1. IF3 [Cmc21]: rev-vdW-DF2 harmonic mean of the directional hole effective masses 1.441 m_e
2. Ga3PO7 [R3m], +3% biaxial strain in the (0001) plane, other dimensions held: DFT-PBE harmonic mean of the directional hole effective masses 3.247 m_e
3. ordered Sn0.5Ge1.5SiN4 [Pm], +2.25% shear strain between [001] and [010]: DFT-PBE (remark: doubtful) harmonic mean of the directional hole effective masses 2.002 m_e
4. h-tungstic oxide [P6/mmm], +4.5% shear strain between [11-20] and [1-100]: DFT-PBE (remark: doubtful) harmonic mean of the directional hole effective masses 1.952 m_e
5. Ga2AlN3 [P3m1], -3% uniaxial strain along [11-20]: DFT-PBEsol harmonic mean of the directional hole effective masses 0.587 m_e, E(ε) − E(0) 9.857 meV per atom, longitudinal stress in uniaxial tension (+) or compression (−) -9.521 GPa
6. ordered Ba0.5Ca0.5TiO3 [P4mm]: r2SCAN+rVV10 (remark: doubtful) harmonic mean of the directional hole effective masses 1.292 m_e
7. SiO2 (silicon dioxide) [Imma]: DFT-PBE (remark: doubtful) harmonic mean of the directional hole effective masses 1.931 m_e
8. ordered LiTa0.5Nb0.5O3 [Cm]: DFT-PBE harmonic mean of the directional hole effective masses 1.701 m_e
9. ordered Sn0.5Ge0.5O2 [Pmn21]: RPBE harmonic mean of the directional hole effective masses 1.537 m_e
10. SnSiO4 [P-421m], -0.75% biaxial strain in the (001) plane: PBE+D3 harmonic mean of the directional hole effective masses 1.588 m_e
11. AuAlSSe [Cc]: DFT (r2SCAN) harmonic mean of the directional hole effective masses 0.441 m_e
12. cubic SrSnO3 [Pm-3m], at 16 GPa: WC (remark: doubtful) harmonic mean of the directional hole effective masses 0.943 m_e
13. corundum-type gallia, -3% biaxial strain in the (0001) plane: DFT (LDA) harmonic mean of the directional hole effective masses 1.181 m_e
14. ordered K0.5Li0.5NbO3 [R3]: WC (remark: doubtful) harmonic mean of the directional hole effective masses 2.182 m_e
15. MnO2 [P42nm]: LAK harmonic mean of the directional hole effective masses 1.759 m_e, largest on-site spin moment 2.751 Bohr magnetons [observed: MnO2 (P42/mnm): ordered moment = 2.34 μB (for Mn)]
16. Ga2B3P5 [Imm2], +2.4% uniaxial strain along [001], other dimensions held: DFT-PBEsol (remark: doubtful: the gap is so narrow that the bands may be inverted) harmonic mean of the directional hole effective masses 0.301 m_e
17. CaSn2CdO4 (calcium tin cadmium oxide) [Pm]: DFT (LDA) (remark: doubtful) harmonic mean of the directional hole effective masses 1.480 m_e
18. zinc metagermanate ilmenite, -1% uniaxial strain along [1-100]: DFT-PBE (remark: doubtful) harmonic mean of the directional hole effective masses 2.041 m_e
19. RbNiCl3 (rubidium nickel trichloride) [P63/mmc], -2.25% biaxial strain in the (0001) plane, other dimensions held: DFT-PBE (remark: doubtful) harmonic mean of the directional hole effective masses 1.557 m_e
20. ordered K0.5Li0.5HS [P-4m2]: DFT-PBEsol (remark: doubtful) harmonic mean of the directional hole effective masses 1.134 m_e
21. PbMgS2 (lead magnesium sulfide) [R3m], at 3 GPa: rev-vdW-DF2 (remark: doubtful) harmonic mean of the directional hole effective masses 0.677 m_e
22. PbZnS2 (lead zinc sulfide) [Cm]: DFT (LDA) harmonic mean of the directional hole effective masses 0.427 m_e
23. ScLuAl2O6 [Pmma], at 4 GPa: DFT-PBEsol harmonic mean of the directional hole effective masses 1.207 m_e
24. InYAl2N4 (indium yttrium aluminum nitride) [Cm]: vdW-DF2 (remark: doubtful) harmonic mean of the directional hole effective masses 1.320 m_e